Simulation summary

PBE gives NiAs-type MnSe (P6₃/mmc) a lowest zone-center optical phonon frequency (negative if imaginary) of 83.26 cm^-1. r²SCAN predicts that GeSiO₄ (Cmmm) has a longest Si bond length in the first coordination shell of 1.795 Å. rev-vdW-DF2 predicts that hexagonal BN (-2.4% [11̄00] uniaxial strain) (remark: without LO-TO splitting) has a maximum zone-center phonon frequency (no LO-TO splitting) of 1412 cm^-1. As measured, unstrained BN (hexagonal, AA' stacking, P63/mmc) has a highest zone-centre phonon of 1366 cm⁻¹ (Raman spectroscopy). PBEsol predicts that MgCd₃Mn₄O₈ (P3m1) (remark: not the ground state) has a volume per atom of 14.0 Å^3/atom.